DFT results

| Crystal | Space group | System | Method | Average volume per atom [Å3/atom] | experiment |
|---|---|---|---|---|---|
| tetragonal In5CdLa | P4/mmm | - | hybrid DFT (HSE06) | 27 | - |
| ThSi2-type YSi2 | I41/amd | - | hybrid DFT (HSE06) | 19 | YSi2 (P6/mmm): volume = 17.71 Å³/atom (diffraction) |
| monoclinic Cu2SrF6 | C2/m | - | DFT (PBEsol) | 15 | - |
| tetragonal Co6IrMo | P4/mmm | - | SOGGA | 11 | - |
| rhombohedral TiBaP2 | R-3m | - | SCAN+rVV10 | 22 | - |
| Mo8Cr | I4/mmm | -2% biaxial strain in the (001) plane | DFT (PBEsol) | 15 | - |
| C18H4Br4N4S4 | P-1 | - | r²SCAN+D3(BJ) | 14 | - |
| trigonal GaInMn2La6S14 | P3 | spin-polarized, FM | DFT (PBEsol) | 22 | - |
| Al2Te3 | I41md | +3.6% uniaxial strain along [110] | hybrid DFT (HSE06) | 36 | - |
| CrCo | P4/mmm | - | hybrid DFT (HSE06) | 10 | - |
| tetragonal NiCoPt6Fe4 | P4/mmm | pressurized to 6 GPa | EAM (force field) | 12 | - |
| tetragonal Al4CuNb5 | P4/mmm | under biaxial strain of +1.6% in the (110) plane | DFT (PBEsol) | 16 | - |
| rhombohedral InBi3S6 | R3m | pressurized to 1 GPa | HSE06+D3 | 25 | - |
| orthorhombic AuSi4 | Ccce | - | DFT (PBEsol) | 16 | - |
| BaCuZnAl | R3m | - | DFT (PBEsol) | 23 | - |
| rhombohedral SnCoO3 | R-3 | - | BEEF-vdW | 12 | - |
| triclinic Mo2W | P-1 | pressurized to 15 GPa | DFT (r2SCAN) | 15 | - |
| trigonal Mo2ZrSe8 | P-3m1 | - | r²SCAN+D3(BJ) | 29 | - |
| tetragonal Pd2PtCo | I-4m2 | - | DFT (PBEsol) | 14 | - |
| Sc2C | P-3m1 | -1.5% biaxial strain in the (0001) plane | DFT (r2SCAN) | 18 | - |
| TiNbMoCo | Imm2 | - | DFT (PBEsol) | 15 | - |
| trigonal Hg2CdMgSe4 | P3m1 | P3m1 chemical order, 20% hetero-pairs | DFT (r2SCAN) | 29 | - |
| tetragonal IrMoTaMn | P42/mmc | - | rVV10 | 16 | - |
| cubic NiV3N | Pm-3m | - | MACE-MPA-0 (machine-learned potential) | 12 | - |